Simulation summary

According to r²SCAN, Ag2SeO4 (Fddd) has a shear modulus μ of 7.8 GPa, a modulus of elasticity of 22.6 GPa, a Poisson coefficient of 0.44, a ρ_calc of 5.77 g/cm³, a bulk modulus of 58.7 GPa and a universal anisotropy factor AU of 4.1.
According to r²SCAN, LaVSi (P4/nmm, #129) has a shear modulus μ of 29.6 GPa, a modulus of elasticity of 75.2 GPa, a Poisson coefficient of 0.27, a ρ_calc of 5.53 g/cm³, a bulk modulus of 48.2 GPa and a universal anisotropy factor AU of 2.0.
According to r²SCAN, Hf₂NiGe₂ (C2/m, #12) has a shear modulus μ of 82.0 GPa, a modulus of elasticity of 210 GPa, a Poisson coefficient of 0.28, a ρ_calc of 11.4 g/cm³, a bulk modulus of 161 GPa and a universal anisotropy factor AU of 0.45.
According to r²SCAN, CaAg₄Al₂ (I4/mmm, #139) has a shear modulus μ of 30.2 GPa, a modulus of elasticity of 81.3 GPa, a Poisson coefficient of 0.34, a ρ_calc of 6.73 g/cm³, a bulk modulus of 87.0 GPa and a universal anisotropy factor AU of 0.76.
At the r²SCAN level, La₄Y₃ScS₈ (R3̄m, #166) shows a shear modulus μ of 46.2 GPa, a modulus of elasticity of 118 GPa, a Poisson coefficient of 0.28, a ρ_calc of 5.12 g/cm³, a bulk modulus of 90.6 GPa and a universal anisotropy factor AU of 2.2.
According to r²SCAN, ScCuAu4Al2 (R-3m) has a shear modulus μ of 30.8 GPa, a modulus of elasticity of 84.7 GPa, a Poisson coefficient of 0.38, a ρ_calc of 11.8 g/cm³, a bulk modulus of 101 GPa and a universal anisotropy factor AU of 3.1.
According to r²SCAN, Ni₂HfGe (P6₃/mmc, #194) has a shear modulus μ of 91.4 GPa, a modulus of elasticity of 235 GPa, a Poisson coefficient of 0.29, a ρ_calc of 10.9 g/cm³, a bulk modulus of 184 GPa and a universal anisotropy factor AU of 0.04.
At the r²SCAN level, Mn₂ZnN (C2/m, #12) shows a shear modulus μ of 79.9 GPa, a modulus of elasticity of 190 GPa, a Poisson coefficient of 0.19, a ρ_calc of 6.61 g/cm³, a bulk modulus of 102 GPa and a universal anisotropy factor AU of 0.21.
According to r²SCAN, SrAg₅In (I4̄m2, #119) has a shear modulus μ of 21.3 GPa, a modulus of elasticity of 58.2 GPa, a Poisson coefficient of 0.36, a ρ_calc of 8.39 g/cm³, a bulk modulus of 71.0 GPa and a universal anisotropy factor AU of 0.70.
According to r²SCAN, ErCr₂Si₂ (I4/mmm, #139) has a shear modulus μ of 69.9 GPa, a modulus of elasticity of 171 GPa, a Poisson coefficient of 0.23, a ρ_calc of 6.55 g/cm³, a bulk modulus of 104 GPa and a universal anisotropy factor AU of 0.54.
According to r²SCAN, La₂Au₆Ga (P3̄m1, #164) has a shear modulus μ of 21.1 GPa, a modulus of elasticity of 59.1 GPa, a Poisson coefficient of 0.40, a ρ_calc of 13 g/cm³, a bulk modulus of 96.0 GPa and a universal anisotropy factor AU of 1.2.
At the r²SCAN level, Sc₄FeIn₃ (P4/mmm, #123) shows a shear modulus μ of 32.9 GPa, a modulus of elasticity of 86.0 GPa, a Poisson coefficient of 0.31, a ρ_calc of 5.77 g/cm³, a bulk modulus of 74.1 GPa and a universal anisotropy factor AU of 1.4.
According to r²SCAN, Y2ScZrN4 (P2/m) has a shear modulus μ of 150 GPa, a modulus of elasticity of 362 GPa, a Poisson coefficient of 0.20, a ρ_calc of 5.89 g/cm³, a bulk modulus of 203 GPa and a universal anisotropy factor AU of 0.00.
According to r2SCAN+U, SrTi₄O₈ (P1̄, #2) has a shear modulus μ of 46.8 GPa, a modulus of elasticity of 119 GPa, a Poisson coefficient of 0.27, a ρ_calc of 3.63 g/cm³, a bulk modulus of 77.4 GPa and a universal anisotropy factor AU of 3.4.
At the r²SCAN level, Ti₅CN₄ (R3̄m, #166) shows a shear modulus μ of 205 GPa, a modulus of elasticity of 498 GPa, a Poisson coefficient of 0.21, a ρ_calc of 5.31 g/cm³, a bulk modulus of 290 GPa and a universal anisotropy factor AU of 0.05. As measured, Ti5CN4 (alloy, Fm-3m) has a Young's modulus of 451 GPa (298 K, sound velocity) and a Poisson's ratio of 0.212 (298 K, sound velocity).
At the r²SCAN level, CaY₄Se₅ (I4/m, #87) shows a shear modulus μ of 40.4 GPa, a modulus of elasticity of 103 GPa, a Poisson coefficient of 0.28, a ρ_calc of 5.44 g/cm³, a bulk modulus of 77.7 GPa and a universal anisotropy factor AU of 2.2.